First-principles data

1. Y2PTe2S (P-3m1, #164): MACE-MPA-0 (machine-learned potential) enthalpy of formation -0.92 eV/atom
2. GaAlN2 (P4/mmm, #123): r²SCAN bulk modulus 261 GPa
3. Hf2ZrMoN4 (P3m1, #156): PBEsol density of states N(E) averaged over approximately EF ± 0.4 eV 0.404 states/eV per atom
4. Co2NiCu (R3m), +1.6% biaxial strain in the (10-10) plane: PBEsol ε⊥ (normal to the (10-10) plane) -1.172 %
5. CuZr (Pm-3m, #221), -1% biaxial strain in the (111) plane: PBEsol average volume per atom 16.6 A^3/atom
6. wurtzite zinc telluride (P63mc, #186): LDA (remark: without LO-TO splitting) maximum zone-center phonon frequency (no LO-TO splitting) 198 cm-1; vs expt.: ZnTe (zinc blende, F-43m): highest zone-centre phonon = 177 cm⁻¹ (single crystal, 300 K, off-resonance Raman)
7. LiNbO3-type manganese titanate, +1.5% biaxial strain in the (0001) plane: r²SCAN (remark: doubtful) reciprocal of the direction-averaged inverse hole effective mass 4.490 mₑ
8. rutile tin dioxide, -3% uniaxial strain along [001]: LDA strain energy Es 11.61 meV per atom, uniaxial stress (tension positive) -10.74 GPa
9. SnGeSeS3 (P1, #1), -1.5% uniaxial strain along [001], other dimensions held: PBEsol (remark: doubtful) reciprocal of the direction-averaged inverse hole effective mass 0.496 mₑ
10. Hf3Mo3CN5 (P3m1, #156), on the lattice of Ti3Mo3CN5: PBE nearest-neighbor distance averaged over all atoms 2.133 Å, average Hf-site bond length (6 nearest neighbors) 2.164 Å
11. InAlP2 (F-43m, #216): PBE (remark: doubtful: it includes the strain energy of another functional's geometry) total-energy difference E − E(ordered R3m) -0.023 meV per atom
12. SrAl2PbO6 (P4/mmm, #123), at 6 GPa: PBE density of states N(E) averaged over approximately EF ± 0.2 eV 0.467 states/eV per atom
13. FeCoNi2 (Pmmm, #47), on the lattice of FeCoPt2: revPBE density of states N(E) averaged over approximately EF ± 0.2 eV 0.965 states/eV per atom, average vF 2.704 10⁵ m/s, spin polarisation near the Fermi level -65.36 %, largest local spin magnetic moment μ_spin 3.000 Bohr magnetons
14. Pb2ScVO6 (Amm2): SevenNet-l3i5+D3(BJ) (machine-learned potential) wavenumber of the lowest-lying optical phonon at the Brillouin zone centre (negative if imaginary) 41.37 cm-1
15. Pb3Sn2S5 (C2/m, #12), +1.12% shear strain between [100] and [010]: r²SCAN (remark: doubtful: the cells may differ in a second way, such as a distortion that only some of them made, so their differences needn't come from the stated change) smallest first-neighbour distance of tin 2.631 Å
16. SnCdO2 (Cmc21, #36): rev-vdW-DF2 theoretical Eg (direct) 1.267 eV